First-principles data

TlMgSc (P6₃/mmc, hexagonal); DFT-r2SCAN; volume per atom 22.3 Å3/atom
SrCa4O5 (C2/m); r2SCANh; volume per atom 14.4 Å3/atom
double perovskite TaInCa₂O₆; DFT-r2SCAN; volume per atom 12.5 Å3/atom
1T-CrSe₂; r2SCAN+rVV10; volume per atom 20.3 Å3/atom
Cd2CP2O6Cl2·5H2O (P-1); r2SCAN+rVV10; volume per atom 10.9 Å3/atom [experiment: volume = 11.21 Å³/atom (120 K, diffraction)]
argyrodite Ag₈GeS₆; DFT-r2SCAN; volume per atom 20.1 Å3/atom [experiment: volume = 19.99 Å³/atom (diffraction)]
SbTeSe₃ (P-1, triclinic); vdW-DF-cx; volume per atom 26.9 Å3/atom
Ta₂BaO₆ (Pbam, orthorhombic); DFT-r2SCAN; volume per atom 13.9 Å3/atom